DFT results

At the HSE06+D3(BJ) level, Sn$_2$ZrS$_3$Se$_3$ in No. 156 (uniaxially strained by +1.5% along [11-20]) shows a V/N of 23 Å^3/atom.
According to MACE-MPA-0 (machine-learned potential), Ag$_3$Cu$_5$ in No. 38 has a bulk modulus B of 108 GPa.
At the DFT-PBEsol level, CoVTa$_2$ in No. 71 shows a DOS within ~0.4 eV of E$_F$ of 0.965 states/eV per atom, an electron spin polarization in an energy window around E$_F$ of 8.19 %, a highest Γ-point phonon frequency of the simulation cell of 281.2 1/cm and a largest atomic spin magnetic moment of 0.416 μB.
According to EAM (force field), Cu3Au-type Pt$_3$Ti has a V/N of 15 Å^3/atom. Experiment gives it a volume of 14.80 Å³/atom (diffraction).